First-principles data

InAl3P4 (R3m, #160) | DFT (r2SCAN) | calculated widest gap near the Fermi level 1.488 eV | calculated gap between filled and empty levels 1.488 eV
Cu2ZnGeTe4 (I-4), Ga substituting for Ge, 1 in 5 | hybrid DFT (HSE06) (remark: doubtful) | calculated widest gap near the Fermi level 0.582 eV | calculated gap between filled and empty levels 0.000 eV
Na5BrI4 (I4/mmm, #139) | DFT (r2SCAN) | calculated widest gap near the Fermi level 4.411 eV | calculated gap between filled and empty levels 4.411 eV
BaTeO4 (P21/c), Se substituting for O (site 3 of 4), 1 in 32 | r2SCAN0 (remark: doubtful: the cell isn't fully relaxed) | calculated widest gap near the Fermi level 4.837 eV | calculated gap between filled and empty levels 4.837 eV
Y6NiBr10 (P-1) | hybrid DFT (HSE06) | calculated widest gap near the Fermi level 1.033 eV | calculated gap between filled and empty levels 1.033 eV
Rb2ZnGeSe4 (I-42m, #121), sulfur incorporated on the selenium sublattice, 1 in 16 | hybrid DFT (HSE06) | calculated widest gap near the Fermi level 2.825 eV | calculated gap between filled and empty levels 2.825 eV
Ga2S2Te (I4_1md, #109), hafnium incorporated on the gallium sublattice, 1 in 16 | r2SCAN0 | calculated widest gap near the Fermi level 1.951 eV | calculated gap between filled and empty levels 1.637 eV | net spin moment of the cell 1 μB | largest spin moment on one atom 0.551 μB
AgNO3 (R-3c, #167), neutral nitrogen vacancy, 30-atom cell | hybrid DFT (HSE06) | calculated widest gap near the Fermi level 2.798 eV | calculated gap between filled and empty levels 2.798 eV | net spin moment of the cell 1 μB | largest spin moment on one atom 0.326 μB
α-GeTe (R3m, #160) | DFT (r2SCAN) | calculated widest gap near the Fermi level 0.597 eV | calculated gap between filled and empty levels 0.597 eV; vs measured: optical gap = 0.8 eV (crystalline, approximate absorption edge, probably Burstein-shifted above the true gap)
CsNaPbF6 (P312, #149), neutral hydrogen in an interstitial position, 27-atom cell | evGW0@r2SCAN (remark: doubtful) | calculated widest gap near the Fermi level 4.237 eV
Bi2S3 (P-1, #2), silicon incorporated on the bismuth sublattice (site 2 of 3), 1 in 12 | DFT-LDA | calculated widest gap near the Fermi level 0.804 eV | calculated gap between filled and empty levels 0.000 eV; vs measured: undoped Bi2S3 (Pnma): band gap = 1.27 eV
Cd2Hg3Zn2Te7 (Cm, #8), neutral tellurium vacancy (site 2 of 7), 42-atom cell | hybrid DFT (HSE06) (remark: doubtful) | calculated widest gap near the Fermi level 0.366 eV
Ca2Au4SO7 (P1, #1), close pair | hybrid DFT (HSE06) | calculated widest gap near the Fermi level 2.497 eV | calculated gap between filled and empty levels 2.497 eV | interaction energy of the pair (negative for attraction) -0.488 eV
Ga5As4Sb (I-4), Pb substituting for Ga (next to 4 As), 1 in 20 | EV93 | calculated widest gap near the Fermi level 0.485 eV | calculated gap between filled and empty levels 0.000 eV
Ba2CrNbO6 (Fm-3m, #225) | LDA+U (remark: not the ground state) | calculated widest gap near the Fermi level 1.810 eV | calculated gap between filled and empty levels 1.810 eV
cinnabar (HgS) (P3221), Cr substituting for Hg, 1 in 12 | HISS | calculated widest gap near the Fermi level 2.182 eV | calculated gap between filled and empty levels 2.182 eV | net spin moment of the cell 4 μB | largest spin moment on one atom 3.586 μB; vs measured: undoped HgS (P3121): band gap = 2.1 eV (red form)
Cs3ZnH5 (I4/mcm), B substituting for Zn, 1 in 4 | r2SCAN+D3(BJ) | calculated widest gap near the Fermi level 2.943 eV | calculated gap between filled and empty levels 0.000 eV
GaAl6P4As3 (Imm2, #44), neutral arsenic on the phosphorus site (site 2 of 2), 28-atom cell | hybrid DFT (HSE06) | calculated widest gap near the Fermi level 1.810 eV | calculated gap between filled and empty levels 1.810 eV
RbHSeO4 (P1, #1), fluorine incorporated on the oxygen sublattice (site 5 of 12), 8.33% F | DFT (r2SCAN) | calculated widest gap near the Fermi level 2.937 eV | calculated gap between filled and empty levels 0.978 eV
Cd3Zn3STe5 (P1), Al substituting for Zn (site 1 of 3), 1 in 6 | r2SCAN+D4 | calculated widest gap near the Fermi level 1.179 eV | calculated gap between filled and empty levels 0.000 eV
MgH4O2I2 (C2/m, #12), selenium incorporated on the iodine sublattice, 1 in 6 | BEEF-vdW | calculated widest gap near the Fermi level 3.068 eV | calculated gap between filled and empty levels 0.409 eV
SrZnC2N4 (P2_1/m, #11), sulfur incorporated on the nitrogen sublattice (site 2 of 3), 1 in 16 | hybrid DFT (HSE06) | calculated widest gap near the Fermi level 1.935 eV | calculated gap between filled and empty levels 1.935 eV | net spin moment of the cell 1 μB | largest spin moment on one atom 0.178 μB
zinc-blende CdSe (F-43m, #216), tellurium incorporated on the cadmium sublattice, 25% Te | HSEsol | calculated widest gap near the Fermi level 1.172 eV | calculated gap between filled and empty levels 1.172 eV; vs measured: undoped CdSe (zincblende, F-43m): band gap = 1.7 eV (300 K)
MgCd2Zn4S7 (Cm, #8) | WC | calculated widest gap near the Fermi level 1.818 eV | calculated gap between filled and empty levels 1.818 eV
CaCu2SiS4 (I-42m) | DFT (r2SCAN) | calculated widest gap near the Fermi level 2.115 eV | calculated gap between filled and empty levels 2.115 eV
Mg2Zn6S5Se3 (P3m1, #156), aluminum incorporated on the zinc sublattice (site 3 of 6), 1 in 18 | DFT (PBEsol) | calculated widest gap near the Fermi level 1.376 eV | calculated gap between filled and empty levels 0.000 eV
Cs2CuAuCl2Br4 (I4/mmm, #139), neutral cesium vacancy, 30-atom cell | DFT (PBEsol) | calculated widest gap near the Fermi level 1.301 eV | calculated gap between filled and empty levels 0.000 eV
AgAlO2 (P63/mmc), S substituting for O, 6.25% S | B3PW91 | calculated widest gap near the Fermi level 3.128 eV | calculated gap between filled and empty levels 3.128 eV; vs measured: AgAlO2 (Pna21): optical gap = 2.8 eV (give or take 0.1, at an unstated temperature, by diffuse reflectance, on a powder)
Y3Sc5N8 (Cm, #8), neutral scandium vacancy (site 1 of 5), 32-atom cell | hybrid DFT (HSE06) | calculated widest gap near the Fermi level 1.330 eV | calculated gap between filled and empty levels 0.000 eV
Ti3Pt2NiSi3 (P3m1, #156) | hybrid DFT (HSE06) | calculated widest gap near the Fermi level 1.357 eV | calculated gap between filled and empty levels 1.357 eV
chalcopyrite CuInS2, selenium incorporated on the copper sublattice, 1 in 8 | hybrid DFT (HSE06) | calculated widest gap near the Fermi level 1.287 eV | calculated gap between filled and empty levels 0.000 eV; vs measured: undoped CuInS2 (chalcopyrite, I-42d): band gap = 1.55 eV
diamond cubic Si (Fd-3m, #227) | DD-r2SCANH | calculated widest gap near the Fermi level 1.172 eV | calculated gap between filled and empty levels 1.172 eV; vs measured: band gap = 1.17 eV (diamond cubic, 0 K, literature experimental gap versus temperature)